Computed values

formula & space group & case & method & remark & result & lab value \\
\hline
GeSb$_2$Se$_2$Te$_2$ & - & free-standing 2D crystal, both in-plane lattice constants changed by +1.5% & DFT (PBEsol) & - & total energy per atom referenced to zero strain 3.174 meV atom⁻¹; mean in-plane 2D stress (positive = tensile) 1.659 N/m; directionally averaged hole effective mass (harmonic mean) 2.493 mₑ & - \\
GeCO4 & C2 & at 7.5 GPa & mBJ & - & calculated electronic band gap 5.51 eV & - \\
orthorhombic tantalum pentoxide (Ta$_2$O$_5$) & Pmm2, No. 25 & - & DFT-LDA & - & volume 12.2 Å3/atom & Ta2O5 (Pmmm): volume = 12.73 Å³/atom (diffraction) \\
MoW3S2Se6 & - & sheet, -3% biaxial strain in its plane & PET-OMat-S (machine-learned potential) & - & total energy per atom referenced to zero strain 25.35 meV atom⁻¹; mean in-plane 2D stress (positive = tensile) -4.604 N/m & - \\
MgCdSn2O6 & Cm & - & PBE0 & - & calculated smallest valence-to-conduction band gap at the same k-point 3.419 eV & - \\
hexagonal Co$_2$CuAl & P$\bar{6}$m2, No. 187 & lattice fixed to that of Co$_2$AgAl & MS2 & - & D(E) averaged from about 0.2 eV below to about 0.2 eV above E$_F$ 0.875 states/eV per atom; avg. Fermi velocity v$_F$ 3.031 10⁵ m/s; spin polarisation of the electronic states near the Fermi level -57.25 %; largest atomic spin magnetic moment 1.823 μ_B & - \\
tetragonal CdSn$_3$Cu$_2$O$_6$ & P4mm, No. 99 & (001)-plane biaxial strain: -2.25%, cell clamped out of plane & PBE+D3(BJ) & - & D(E) averaged from about 0.4 eV below to about 0.4 eV above E$_F$ 0.239 states/eV per atom; spin polarisation of the electronic states near the Fermi level -2.35 %; total energy per atom referenced to zero strain 12.34 meV atom⁻¹; average in-plane normal stress (+ tensile, − compressive) -6.053 GPa & - \\
TiIrCoNi & Pmmm & - & TPSS & - & ΔH$_f$ -0.50 eV/atom & - \\
trigonal ZrSi$_5$C$_3$Ge$_3$ & P3m1, No. 156 & - & DFT (PBEsol) & doubtful & D(E) averaged from about 0.4 eV below to about 0.4 eV above E$_F$ 0.359 states/eV per atom & - \\
orthorhombic Bi$_2$Ga$_2$Al$_2$S$_9$ & Pbam, No. 55 & - & mBJ & - & directionally averaged hole effective mass (harmonic mean) 2.697 mₑ & - \\
orthorhombic Ce$_2$Al$_2$GeSi & Imm2, No. 44 & - & DFT (PBE) & - & magnetic moment per atom 0.31 Bohr magnetons per atom & - \\
cubic NbNiSi & F$\bar{4}$3m, No. 216 & - & MACE-MPA-0 (machine-learned potential) & - & volume 15.1 Å3/atom & - \\
orthorhombic WMo$_3$Te$_8$ & Imm2, No. 44 & uniaxial strain ε = -2.25% along [100] & rev-vdW-DF2 & - & longest Mo–neighbour distance in the first coordination sphere 2.739 angstrom; average lateral strain 0.431 % & - \\
L10 iron platinum & - & pressurized to 1.5 GPa & r2SCAN meta-GGA & - & volume 13.8 Å3/atom & FePt (P4/mmm) at ambient pressure: volume = 13.80 Å³/atom (diffraction) \\
sphalerite zinc selenide & - & (001)-plane biaxial strain: +2.4% & DFT (PBEsol) & - & ρ$_{calc}$ 5.256 g/cm³; average nearest-neighbor distance ⟨d$_{NN}$⟩ 2.457 angstrom; minimum distance from Se to its nearest neighbors 2.457 angstrom; longest Se–neighbour distance in the first coordination sphere 2.457 angstrom; ε$_⊥$ (normal to the (001) plane) -2.934 % & unstrained ZnSe (F-43m): density = 5.26 g/cm³ (300 K) \\
HfGeSi4N8 & Pm & -2.4% biaxial strain in the (001) plane & DFT (PBEsol) & - & total energy per atom referenced to zero strain 15.13 meV atom⁻¹; average in-plane normal stress (+ tensile, − compressive) -8.877 GPa & - \\
monoclinic Ba$_2$LaNbO$_6$ & C2/m, No. 12 & (010)-plane biaxial strain: -0.8% & SevenNet-0 (machine-learned potential) & - & volume 16.5 Å3/atom & unstrained Ba2LaNbO6 (C2/m): volume = 16.10 Å³/atom (diffraction) \\
hexagonal manganese telluride (MnTe) & P6$_3$/mmc, No. 194 & uniaxial strain ε = -1% along [11$\bar{2}$0] & HSEsol & not the ground state & magnetic moment per atom 2.31 Bohr magnetons per atom & - \\
orthorhombic CaCuOS & Pmmm, No. 47 & pressurized to 10 GPa & MACE-MPA-0 (machine-learned potential) & - & volume 14.9 Å3/atom & - \\
tetragonal TlAuBi$_2$ & P4/mmm, No. 123 & - & DFT (PBE) & - & volume 27.8 Å3/atom & - \\
tetragonal Ba$_2$IrO$_4$ & I4/mmm, No. 139 & - & DFT-LDA & - & softest optical mode frequency at q = 0 (negative if unstable) 99.06 cm^-1 & - \\
trigonal Au$_2$Ga$_2$Se$_3$Te & P3m1, No. 156 & - & DFT-LDA & doubtful: it includes the strain energy of another functional's geometry & ΔH$_f$ 0.00 eV/atom & - \\
Mg3CdZn4Se8 & Pm & - & DFT (PBE) & - & volume 25.6 Å3/atom & - \\
PbBi$_2$Te$_4$ & - & free-standing 2D crystal & DFT (PBE) & - & ΔH$_f$ -0.28 eV/atom & - \\